- magnesium manganese telluride MgMnTe2 (P-4m2): DFT-PBEsol (remark: not the ground state) lattice constant a 4.495 Å, lattice constant c 6.301 Å, density 4.362 g/cm³, mean distance to the nearest neighbour 2.724 Å
- silver bismuth oxide AgBiO2 (C2/m): DFT-PBEsol lattice constant a 12.39 Å, lattice constant b 3.540 Å, lattice constant c 6.614 Å, density 8.068 g/cm³, mean distance to the nearest neighbour 2.066 Å, β of the conventional cell 98.27 °
- zirconium titanium nitride ZrTiN2 (C2/m), C2/m site ordering: DFT-r2SCAN lattice constant a 13.68 Å, lattice constant b 3.128 Å, lattice constant c 6.256 Å, density 6.393 g/cm³, mean distance to the nearest neighbour 2.169 Å, β of the conventional cell 103.3 °
- RuNi2AgAl4 (R-3m), +1.2% biaxial strain in the (0001) plane: DFT-PBE lattice constant a 4.275 Å, lattice constant c 20.85 Å, density 6.555 g/cm³, mean distance to the nearest neighbour 2.518 Å, shortest distance from Al to its first shell of neighbours 2.482 Å, longest distance from Al to its first shell of neighbours 3.115 Å
- wolframite NiWO4, +0.75% equibiaxial strain in (001): DFT-r2SCAN lattice constant a 4.621 Å, lattice constant b 5.706 Å, lattice constant c 4.892 Å, density 7.893 g/cm³, mean distance to the nearest neighbour 1.883 Å, shortest distance from Ni to its first shell of neighbours 2.034 Å; vs lab value: NiWO4 (P2/c): a = 4.6, b = 5.666, c = 4.912 Å (powder X-ray diffraction, on the paper's own axes)
- bcc Mo, pressure: 10 GPa: DFT-PBE lattice constant a 3.122 Å, density 10.48 g/cm³, mean distance to the nearest neighbour 2.703 Å, shortest distance from Mo to its first shell of neighbours 2.703 Å, longest distance from Mo to its first shell of neighbours 2.703 Å, change in volume -3.529 %; vs lab value: Mo (bc cubic, Im-3m) at ambient pressure: density = 10.2 g/cm³ (293 K); Mo (bcc, Im-3m) at ambient pressure: a = 3.14 Å (298 K)
- Lu2Sc2Si3 (P-6m2): DFT-PBEsol lattice constant a 4.474 Å, lattice constant c 9.876 Å, density 5.085 g/cm³, mean distance to the nearest neighbour 2.615 Å, shortest distance from Si to its first shell of neighbours 2.440 Å, longest distance from Si to its first shell of neighbours 2.701 Å
- zinc-blende InSb, [111] axis strained uniaxially by -0.8%: DFT-PBEsol lattice constant a 6.515 Å, density 5.684 g/cm³, mean distance to the nearest neighbour 2.816 Å, shortest distance from In to its first shell of neighbours 2.816 Å, longest distance from In to its first shell of neighbours 2.823 Å, mean transverse strain 0.209 %; vs lab value: unstrained InSb (cubic -43m, F-43m): density = 5770 kg/m³; unstrained InSb (zincblende, F-43m): a = 6.479 Å
- SiPbN2F2 (Cmmm), at 2.5 GPa: DFT-PBEsol lattice constant a 6.227 Å, lattice constant b 7.448 Å, lattice constant c 2.975 Å, density 7.251 g/cm³, mean distance to the nearest neighbour 1.889 Å, shortest distance from Pb to its first shell of neighbours 2.013 Å
- rubidium aluminum oxide RbAlO2 (Pna2_1), -1% equibiaxial strain in (001): DFT-PBE lattice constant a 5.632 Å, lattice constant b 7.880 Å, lattice constant c 5.774 Å, density 3.744 g/cm³, mean distance to the nearest neighbour 2.047 Å, shortest distance from Rb to its first shell of neighbours 2.881 Å
- Ga2PAs (Cm): DFT-PBEsol lattice constant a 14.56 Å, lattice constant b 3.912 Å, lattice constant c 9.339 Å, density 4.778 g/cm³, mean distance to the nearest neighbour 2.378 Å, β of the conventional cell 105.9 °
- HgGeSb2 (R3m), [0001] axis strained uniaxially by +0.8%: DFT-PBEsol lattice constant a 4.484 Å, lattice constant c 21.86 Å, density 6.762 g/cm³, mean distance to the nearest neighbour 2.690 Å, shortest distance from Sb to its first shell of neighbours 2.633 Å, longest distance from Sb to its first shell of neighbours 2.822 Å
- gold bismuth fluoride AuBiF4 (Cmmm): r2SCAN+D3(BJ) (remark: doubtful) lattice constant a 7.334 Å, lattice constant c 3.776 Å
- MoSeTe (P-6m2): rev-vdW-DF2 lattice constant a 3.416 Å, lattice constant c 13.54 Å, density 7.345 g/cm³, mean distance to the nearest neighbour 2.638 Å, shortest distance from Mo to its first shell of neighbours 2.565 Å, longest distance from Mo to its first shell of neighbours 2.712 Å
- K3PBr6 (Fm-3m), pressure: 1 GPa: DFT-PBE lattice constant a 11.15 Å, density 3.004 g/cm³, mean distance to the nearest neighbour 2.881 Å, mean distance from the K site to its first shell of neighbours 3.765 Å
- indium gallium aluminum phosphide In2Ga3AlP6 (Cm), +1.6% equibiaxial strain in (100): DFT-PBEsol lattice constant a 20.29 Å, lattice constant b 4.001 Å, lattice constant c 6.597 Å, density 4.043 g/cm³, mean distance to the nearest neighbour 2.398 Å, shortest distance from P to its first shell of neighbours 2.329 Å